Task: estimate the HSE06@PBE result for Cd3BeZnSeTe4 (C222).
Answer: calculated smallest direct gap 1.641 eV

Task: estimate the DFT-LDA result for ordered Mg0.75Zn0.25O (Pm-3m).
Answer: calculated smallest direct gap 3.093 eV

Task: estimate the GW (G0W0@PBE) result for silica (I41/amd).
Answer: calculated smallest direct gap 9.792 eV
In experiments on SiO2 (P42/mnm), the optical gap is 8.75 eV (single crystal, 290 K, optical absorption threshold).

Task: estimate the DFT (PBE) result for GaAl2As2P (Cm).
Answer: calculated smallest direct gap 1.589 eV

Task: estimate the HSE06@PBE result for ordered Ge0.25Si0.75 (Cm).
Answer: calculated smallest direct gap 1.284 eV

Q: What does HSE06@PBE give for ordered MoS1.5Se0.5 (Pmm2)?
A: The calculated smallest direct gap is 1.711 eV.

Q: What does WC give for Ca3BiCl3 (Pm-3m)?
A: The calculated smallest direct gap is 1.652 eV.

Task: estimate the WC result for TiGe2O6 (C2) (+1.5% biaxial strain in the (001) plane).
Answer: calculated smallest direct gap 3.963 eV

Task: estimate the PBEsol0 result for Sc2YAlN4 (P4/mmm).
Answer: calculated smallest direct gap 1.776 eV

Task: estimate the HSE06 hybrid DFT result for a two-dimensional crystal of Mg2SnSe6Te.
Answer: calculated smallest direct gap 1.563 eV

Q: What does LAK give for MgAg2SiS4 (I-4) (+1.5% biaxial strain in the (001) plane)?
A: The calculated smallest direct gap is 2.802 eV.

Task: estimate the GW (G0W0@PBEsol) result for copper(I) bromide (P63/mmc).
Answer: calculated smallest direct gap 1.152 eV
In the lab, CuBr (F-43m) shows a band gap of 2.94 eV (298 K).

Task: estimate the HSE06@PBE result for tantalum pentoxide (Pmmn).
Answer: calculated smallest direct gap 4.558 eV
Measurements on Ta2O5 (Amm2) find a band gap of 4.0 eV (powder, diffuse reflectance).

Q: What does HSE06@PBE give for Sr2GaNbO6 (P4/mmm) (applied [100]–[001] shear of +1.2%)?
A: The calculated smallest direct gap is 3.461 eV.
Measurements on unstrained Sr2GaNbO6 (I4/m) find a band gap of 3.8 eV (powder, diffuse reflectance).

Task: estimate the PBE0@PBE result for a two-dimensional crystal of MoSSe.
Answer: calculated smallest direct gap 2.933 eV

Task: estimate the r2SCAN meta-GGA result for a two-dimensional crystal of ordered TiS1.5Se0.5.
Answer: calculated smallest direct gap 0.724 eV

Task: estimate the r2SCAN meta-GGA result for SnHfSiO6 (P2).
Answer: calculated smallest direct gap 4.064 eV

Q: What does SCAN give for InGa2Al2P5 (R3m) (+1.5% biaxial strain in the (11-20) plane)?
A: The calculated smallest direct gap is 1.367 eV.

Task: estimate the r2SCAN meta-GGA result for In4GaPSb4 (Cm) ((010)-plane biaxial strain: -2%).
Answer: calculated smallest direct gap 0.239 eV

Q: What does PBE+D3(BJ)-ATM give for LiScS2 (R-3m) (-3% biaxial strain in the (0001) plane)?
A: The calculated smallest direct gap is 2.352 eV.

Task: estimate the DFT (PBEsol) result for ordered Sc0.8In0.2N (C2/m) (uniaxially strained by -1.5% along [010], zero transverse strain).
Answer: calculated smallest direct gap 1.272 eV

Task: estimate the HSE06 hybrid DFT result for Ga3P2As (I-4m2).
Answer: calculated smallest direct gap 1.996 eV

Q: What does GW (G0W0@PBEsol) give for CdPtH6 (R-3) (at 3 GPa)?
A: The calculated smallest direct gap is 3.202 eV.

Q: What does GW (G0W0@PBE) give for w-aluminum nitride?
A: The calculated smallest direct gap is 5.840 eV.
Experiment gives it a band gap of 6.2 eV (adamantine, 300 K).